DFT results

crystal & symmetry & system & functional & remark & result & observed \\
\hline
NaLiB2Br8 & Amm2 & - & PBEsol & - & V/N 31.5 Å³ per atom & - \\
GeSn3O8 & Pmmm & - & PW91 & doubtful: the gap is so narrow that the bands may be inverted & CBM effective mass 0.15 m_e & - \\
Zn3Mg4O7 & R3m & - & rSCAN & - & computed band-gap energy 2.82 eV & - \\
Ti2WZrC4 & R-3m & -1.5% biaxial strain in the (0001) plane & r²SCAN & - & electronic density of states near the Fermi level (within about 0.2 eV) 0.230 states/eV per atom; energy relative to the unstrained structure 9.310 meV per atom; mean in-plane normal stress in the tension-positive convention -9.117 GPa & - \\
ScP & F-43m & - & PBE & - & mass per unit volume 2.425 g/cm^3; nearest-neighbor distance averaged over all atoms 2.566 Å; unit-cell edge length a 5.925 Å; average P-site bond length (4 nearest neighbors) 2.566 Å & ScP (Fm-3m): density 3.28 g/cm³ (X-ray) \\
InAuO2 & R-3m & - & MACE-MPA-0 (machine-learned potential) & without LO-TO splitting & highest Γ-point phonon frequency 532 cm^-1 & - \\
Fe2AsSb & Amm2 & - & revPBE & doubtful: it includes the strain energy of another functional's geometry & formation energy 0.16 eV per atom & - \\
β′-CdAg & - & - & r²SCAN & - & V/N 18.8 Å³ per atom & volume 18.46 Å³/atom (diffraction) \\
AuCu3-type Sn3Th & - & - & r²SCAN & without LO-TO splitting & highest Γ-point phonon frequency 132 cm^-1 & - \\
ZrNiTlF7 & Cmcm & - & PBE+U & - & computed lowest unoccupied minus highest occupied band energy on the Brillouin-zone sampling grid (can exceed the band gap, 0 if smaller than 0.1 eV) 4.59 eV & - \\
Al4Se3S & P3m1 & +1.6% biaxial strain in the (0001) plane & r²SCAN+D3(BJ) & - & CBM effective mass 0.47 m_e & - \\
W4Nb & Fmmm & -2% uniaxial strain along [010] & LDA & - & computed band-gap energy 0.00 eV & - \\
ZrGe3O8 & Pm & - & PBEsol & - & V/N 13.5 Å³ per atom & - \\
NbC & P63/mmc & - & PBEsol & without LO-TO splitting & highest Γ-point phonon frequency 608 cm^-1 & - \\
IrRu & P4/mmm & +2.25% shear strain between [001] and [110] & PBEsol & - & minimum optical phonon frequency ω_min at the Γ point (imaginary modes negative) 143.2 cm^-1 & - \\
InBP2 & R3m & -2.4% biaxial strain in the (0001) plane & PBE & - & electronic density of states near the Fermi level (within about 0.2 eV) 0.154 states/eV per atom; avg. Fermi velocity vF 3.922 10⁵ m/s; energy relative to the unstrained structure 9.550 meV per atom; mean in-plane normal stress in the tension-positive convention -3.160 GPa & - \\
MnLiAs & P4/nmm & +2% uniaxial strain along [110] & PBEsol & - & magnetic moment per atom 0.52 μB/atom & - \\
AgMo & Pm-3m & - & r²SCAN & - & V/N 16.4 Å³ per atom & - \\
WSO6 & P4mm & - & PET-OMAD-S (machine-learned potential) & - & V/N 12.0 Å³ per atom & - \\
Hf2TiS6 & P-3m1 & - & r²SCAN+D3(BJ) & - & mass per unit volume 5.204 g/cm^3; nearest-neighbor distance averaged over all atoms 2.498 Å; unit-cell edge length a 3.557 Å; c lattice constant 17.39 Å; average S-site bond length (3 nearest neighbors) 2.498 Å & - \\
TiZrCo2O6 & R3 & - & SevenNet-l3i5 (machine-learned potential) & - & K0 154 GPa & - \\
InTh2 & I4/mcm & - & LDA & - & electronic density of states near the Fermi level (within about 0.2 eV) 1.070 states/eV per atom & - \\
cotunnite HfO2 & Pnma & - & r²SCAN & - & V/N 9.8 Å³ per atom & HfO2 (P21/c): volume 11.53 Å³/atom (diffraction) \\
CaCdPb & P-62m & - & PBEsol & - & electronic density of states near the Fermi level (within about 0.2 eV) 0.203 states/eV per atom & - \\